First-principles data

Q: What does BEEF-vdW give for tetradymite-type Sb2Te2Se in R-3m?
A: The volume is 33.7 Å³ per atom.
In the lab, Sb2Te2Se (R-3m) shows a volume of 30.32 Å³/atom (302 K, diffraction).

Q: What does PBE give for rock-salt ThC?
A: The volume is 19.1 Å³ per atom.